Calculated properties

Calculations on orthorhombic AuClS2 (space group C2221) with DFT-LDA (remark: doubtful: it relaxed to a cell whose proportions differ from the given one's by over 8%) yield a formation enthalpy of -0.31 eV per atom.

With DFT (PBEsol), we obtain for trigonal Al3As8Ga3In2 (space group P3m1) ((10-10)-plane biaxial strain: -2.4%, cell clamped out of plane) a computed smallest direct gap of 0.401 eV.

With DFT-LDA, we obtain for cubic Pt2Si (space group Fm-3m) a lowest optical-branch frequency at the BZ center (negative for an imaginary mode) of 167.3 cm^-1.

Calculations on cubic Ba6MgO2Pb (space group Fm-3m) (under biaxial strain of +2% in the (001) plane) with DFT (PBEsol) yield a density of electronic states g(E) within roughly 0.2 eV on either side of the Fermi level of 0.958 states/eV per atom, an E_strained − E_unstrained of 3.989 meV/atom and an avg. in-plane stress (+ = tension) of 0.938 GPa.

With SevenNet-l3i5 (machine-learned potential), we obtain for hexagonal CPbY2 (space group P63/mmc) a bulk modulus B of 78 GPa.

Calculations on orthorhombic PbS2Sn (space group Amm2) with r2SCAN+rVV10 yield a me* of 0.22 m_e.

Calculations on triclinic C14H6Mn2O6 (space group P-1) (external pressure of 3 GPa) with rVV10 (remark: doubtful) yield a me* of 5.58 m_e.

Calculations on rhombohedral CdPbSTe (space group R3m) (external pressure of 1 GPa) with vdW-DF-cx (remark: doubtful: the gap is so narrow that the bands may be crossed or inverted) yield a computed band gap of 0.11 eV.

With r2SCAN meta-GGA, we obtain for tetragonal Ag2Au4Y (space group I4/mmm) a unit cell dimension a of 7.113 Å, a cell parameter along the c axis of 5.360 Å, a ρ_calc of 13.38 g/cc, an avg. NN distance rNN of 2.806 Å, a shortest bond length from Au to its first coordination sphere of 2.810 Å and a longest center-to-vertex distance in the Au coordination polyhedron of 3.337 Å.

Calculations on monoclinic Co3NiSi4Zr4 (space group Pm) (strained +0.75% in shear between [010] and [001]) with r2SCAN meta-GGA yield an avg. NN distance rNN of 2.453 Å, a shortest bond length from Ni to its first coordination sphere of 2.332 Å and a longest center-to-vertex distance in the Ni coordination polyhedron of 2.533 Å.

With HSE06 hybrid DFT, we obtain for tetragonal Ag4NiSc5 (space group P4/mmm) a formation enthalpy of -0.32 eV per atom.

Calculations on orthorhombic Cu5In2 (space group Cccm) with PET-OMat-S (machine-learned potential) yield a GH of 27.81 GPa, a polycrystalline Young's modulus (Hill) of 75.97 GPa, a polycrystalline Poisson's ratio ν (Hill average) of 0.366, a speed of sound (longitudinal, polycrystalline) of 3.883 km/s, a polycrystalline shear wave velocity of 1.788 km/s and a θD from the mean sound velocity of 243.6 K.

With SG4, we obtain for tetragonal ordered Sn0.5Si6.5Pb (space group P-42m) ((001)-plane biaxial strain: +2.4%, cell clamped out of plane) a computed band gap of 0.00 eV.

With rev-vdW-DF2, we obtain for orthorhombic C2PbSi (space group Pmm2) (keeping the SnSiC2 lattice) a density of electronic states g(E) within roughly 0.2 eV on either side of the Fermi level of 0.309 states/eV per atom.

In experiments on MoNiO4 (C2/m), the ordered moment is 1.45 μB (for Ni, 1.5 K, neutron powder diffraction). Calculations on wolframite-type MoNiO4 with r2SCAN meta-GGA yield a largest atomic spin magnetic moment of 1.638 μ_B.

With HSE06 hybrid DFT, we obtain for monoclinic NbP2 (space group C2/m) (under biaxial strain of -2% in the (010) plane) a computed band gap of 0.00 eV.

With PBEsol+DMFT, we obtain for orthorhombic AuCu4Ru (space group Pmmm) a computed band gap of 0.00 eV.

With HSE06 hybrid DFT, we obtain for tetragonal Fe2NiZr3 (space group I4/mmm) (remark: doubtful) a formation enthalpy of -0.11 eV per atom.

With DFT (PBEsol), we obtain for HfZr2S6 (space group C2/m) a computed band gap of 0.81 eV.

Calculations on tetragonal CoFe6Si (space group P4/mmm) (under biaxial strain of +1.5% in the (110) plane) with PBEsol+DMFT yield a maximum dynamically screened moment of a d shell in the paramagnetic state of 2.120 μ_B and a max. instantaneous d moment of 2.470 μ_B.

With HSE06+D3(BJ), we obtain for monoclinic CH3F (space group P21/c) (external pressure of 2 GPa) (remark: doubtful: the cells may differ in a second way, such as a distortion that only some of them made, so their differences needn't come from the stated change) a computed band gap of 9.00 eV.

With r2SCAN meta-GGA, we obtain for monoclinic Cu11Ru (space group C2/m) a θD from the mean sound velocity of 357.9 K.

In experiments on unstrained C4H16B5NO11 (P1), the volume is 9.50 Å³/atom (120 K, diffraction). With HSE06+D3, we obtain for triclinic C4H16B5NO11 (space group P1) (under biaxial strain of +1.5% in the (001) plane) a mean atomic volume of 9.3 A^3/atom.

Calculations on monoclinic Ni3PtSb4Ti3 (space group Cm) (keeping the Ti3Ni3PtBi4 lattice) with r2SCAN meta-GGA yield a hole effective mass mh* harmonically averaged over directions of 0.759 m_e.

With DD-RSH-CAM, we obtain for CsOsF6 (space group R-3m) (+1% uniaxial strain along [1-100]) a largest atomic spin magnetic moment of 2.560 μ_B.

Calculations on tetragonal BCaPb2Ru2 (space group P4/mmm) (keeping the CaRu2BGe2 lattice) with HSEsol yield a computed band gap of 0.00 eV.

With MACE-MPA-0 (machine-learned potential), we obtain for monoclinic BaCl2HgO2Pb (space group Cm) a GH of 11.90 GPa, a polycrystalline Young's modulus (Hill) of 31.46 GPa, a polycrystalline Poisson's ratio ν (Hill average) of 0.322, a speed of sound (longitudinal, polycrystalline) of 2.707 km/s, a polycrystalline shear wave velocity of 1.388 km/s and a θD from the mean sound velocity of 158.6 K.

With AM05, we obtain for cubic AgF6NiRb2 (space group Fm-3m) a density of electronic states g(E) within roughly 0.2 eV on either side of the Fermi level of 0.155 states/eV per atom, a spin polarization near the Fermi level of 97.37 % and a largest atomic spin magnetic moment of 0.980 μ_B.

With r2SCAN+rVV10, we obtain for monoclinic BrCl3Ir2O2 (space group C2) a ρ_calc of 6.637 g/cc, an avg. NN distance rNN of 2.149 Å, a unit cell dimension a of 5.207 Å, a unit-cell edge length b of 11.13 Å, a cell parameter along the c axis of 5.211 Å and a conventional-cell β of 93.16 degrees.

Calculations on rhombohedral Ca6Sr (space group R-3) with HSE06 hybrid DFT yield a density of electronic states g(E) within roughly 0.2 eV on either side of the Fermi level of 1.097 states/eV per atom.

With WC, we obtain for trigonal As2CoO6 (space group P-31m) (remark: doubtful: it includes the strain energy of another functional's geometry) a formation enthalpy of -1.04 eV per atom.

With AM05, we obtain for MgAg2ZrSe4 (space group I-4) (+1.2% biaxial strain in the (001) plane) a me* of 0.68 m_e.